Computed values

PET-OMAD-S (machine-learned potential) gives ZrWO4 (space group I41/amd) a C44 of 108.9 GPa, a Voigt-Reuss-Hill Poisson ratio ν_VRH of 0.309, a polycrystalline P-wave velocity of 7.153 km/s, an isotropic aggregate VS of 3.762 km/s and a ΘD (elastic) of 575.9 K. HSE06 gives monoclinic Na2AlGaP2H2 (space group Cm, monoclinic) a theoretical electronic band gap of 2.90 eV. HSE06 gives substitutional Cu on the Mg site (Cu_{Mg}) in orthorhombic BaMgF4 (space group Cmcm, orthorhombic) (1/4 substitution) a theoretical largest Eg near the Fermi energy of 5.001 eV, a theoretical occupied-unoccupied gap of 5.001 eV, a net spin magnetic moment per cell of 1 μ_B and a largest atomic spin magnetic moment of 0.842 μ_B. In the lab, undoped BaMgF4 (Cmc21) shows an optical gap of 9.5 eV (absorption onset from transmission and excitation spectra). r2SCAN gives Au substituting for Sn in chalcopyrite CdSnAs2 (space group I-42d) (1 in 8) an a-axis lattice constant of 6.130 angstrom, a lattice constant c of 11.94 angstrom, a doped-site bond distance d_avg, averaged over the 4 nearest neighbours of 2.507 angstrom and a change in cell volume per atom of -1.260 %. TM predicts that D019 WIr3 (remark: doubtful) has an electronic DOS in a window of about ±0.2 eV centered on the Fermi energy of 0.520 states/eV per atom. PET-OMat-S (machine-learned potential) gives a neutral missing Ni atom (v_{Ni}) (site 2 of 3) in hexagonal ScNi7 (space group P-6m2, hexagonal) (in the scandium-rich limit, using a cell of 24 atoms) a defect formation energy of 0.96 eV. r2SCAN gives a neutral In-on-Pt antisite (site 1 of 3) in Pt5In2 (space group Cccm) (28-atom cell) an electronic DOS in a window of about ±0.4 eV centered on the Fermi energy of 0.417 states/eV per atom. WC gives substitutional P on the S site (P_{S}) (site 1 of 2) in monoclinic Cu2CdGeS3Te (space group Cm, monoclinic) (1/12 substitution) a theoretical occupied-unoccupied gap of 0.000 eV. BEEF-vdW gives rhombohedral Ba2AuP (space group R3m, rhombohedral) a hole effective mass (harmonic mean over directions) of 2.486 m₀. HSE06 gives Cl substituting for Br (site 1 of 3) in K2TeBr6 (space group P21/c) (8.33% Cl) an a-axis lattice constant of 7.602 angstrom, a lattice constant b of 8.070 angstrom, a lattice constant c of 13.00 angstrom, an average distance from the dopant atom to the nearest neighboring atom of 2.551 angstrom and a change in cell volume per atom of -0.864 %. MACE-MPA-0 (machine-learned potential) predicts that orthorhombic Ag5Cu2Au (space group Pmm2, orthorhombic) has a formation enthalpy of 0.02 eV per atom. PBEsol predicts that Cr substituting for Mo (14-fold site) in Nb4Mo3Fe (space group Pmmm) (1 in 12) (remark: doubtful) has a net spin magnetic moment per cell of 1.075 μ_B. HSE12s gives the (101) surface of tetragonal YRuSb2 (space group P4/nmm, tetragonal) (11.8 Å thick film) an E_vac − EF of 4.46 eV. HSE12s gives a neutral As-on-Te antisite (As_{Te}) in tetragonal Cu3AsTe4 (space group I-42m, tetragonal) (supercell size: 32 atoms) an electronic DOS in a window of about ±0.4 eV centered on the Fermi energy of 0.245 states/eV per atom. r2SCAN+rVV10 gives the (100) surface of Ti3Ga (space group Pmmn) (9.2 Å film) an electronic DOS in a window of about ±0.2 eV centered on the Fermi energy of 1.071 states/eV per atom. r2SCAN predicts that the (001) surface of Mg5Pt2 (space group C2/c) (3.7 Å film) (remark: doubtful) has an electronic DOS in a window of about ±0.2 eV centered on the Fermi energy of 0.422 states/eV per atom. MACE-MPA-0+D3(BJ) (machine-learned potential) predicts that the (11-20) surface of KInO2 (space group P63/mmc) (8.3 Å film) has an E_surf of 1.06 J/m2. SG4 gives a neutral Ti-on-Nb antisite (Ti_{Nb}) in rhombohedral HfNbTi3C5 (space group R3m, rhombohedral) (supercell size: 40 atoms) an electronic DOS in a window of about ±0.4 eV centered on the Fermi energy of 0.211 states/eV per atom. PBEsol predicts that rhombohedral Ca2Pd3Sn2 (space group R3m, rhombohedral) has an a-axis lattice constant of 4.689 angstrom and a lattice constant c of 22.89 angstrom. TM predicts that a neutral In vacancy (next to 6 Ag and 2 In) in Sr3Ag8In3 (space group C2/m) (28-atom cell, from the pure elements) (remark: doubtful: it includes the strain energy of another functional's geometry) has a defect formation energy of 1.42 eV. HSE06 gives the (100) surface of orthorhombic AgGaO2 (space group Pna2_1, orthorhombic) (8.2 Å thick film) a theoretical minimum direct band gap of 1.980 eV. In the lab, bulk AgGaO2 (Pna21) shows a band gap of 2.2 eV (powder). PBEsol predicts that a neutral Au-on-In antisite in Au2InAl3 (space group P-4m2) (24-atom cell, from the pure elements) has a defect formation energy of 0.26 eV. SevenNet-0 (machine-learned potential) gives the (100) surface of orthorhombic ZrMo2B4 (space group Immm, orthorhombic) (7.8 Å thick film) an E_surf of 2.46 J/m2. r2SCAN predicts that a neutral Ti vacancy in Sc3TiIr4 (space group P4/mmm) (32-atom cell, from the pure elements) has a defect formation energy of 3.11 eV. HISS gives cubic Ba2YSnO6 (space group Fm-3m, cubic) an electronic DOS in a window of about ±0.4 eV centered on the Fermi energy of 0.629 states/eV per atom, a Hill shear modulus of 63.17 GPa, a Young's modulus E in the Hill approximation of 164.9 GPa, a C11 of 262.6 GPa, a C12 of 80.75 GPa and a C44 of 49.32 GPa. r2SCAN predicts that the (10-10) surface of hexagonal CuAuO2 (space group P6_3/mmc, hexagonal) (5.2 Å thick film) has a ⟨dNN⟩ of 1.925 angstrom, a slab thickness between the outermost nuclei of 4.022 angstrom and a shortest interatomic distance of 1.898 angstrom. PET-OMat-S (machine-learned potential) gives orthorhombic MoPt2 (space group Immm, orthorhombic) a formation enthalpy of -0.38 eV per atom. TM predicts that the (010) surface of monoclinic ordered La2Br2.5Cl0.5 (space group C2/m, monoclinic) (4.0 Å thick film) (remark: doubtful: it includes the strain energy of another functional's geometry) has an E_surf of 0.57 J/m2. MACE-MPA-0 (machine-learned potential) predicts that monoclinic InGaAl4N2P4 (space group Cm, monoclinic) has a volume of 17.7 A^3/atom. PBEsol predicts that MgGaAlS3Se (space group P1) (remark: doubtful) has a hole effective mass (harmonic mean over directions) of 1.282 m₀. HISS gives a neutral missing Y atom (v_{Y}) in hexagonal Y3NiZn2Al3 (space group P-62m, hexagonal) (supercell size: 27 atoms) an electronic DOS in a window of about ±0.4 eV centered on the Fermi energy of 0.466 states/eV per atom. PET-MAD-S 1.6 (machine-learned potential) predicts that a neutral missing Ta atom (v_{Ta}) in tetragonal Ta4AlGe (space group I422, tetragonal) (24-site supercell, all Δμ = 0 relative to the elemental phases) has a defect formation energy of 2.86 eV.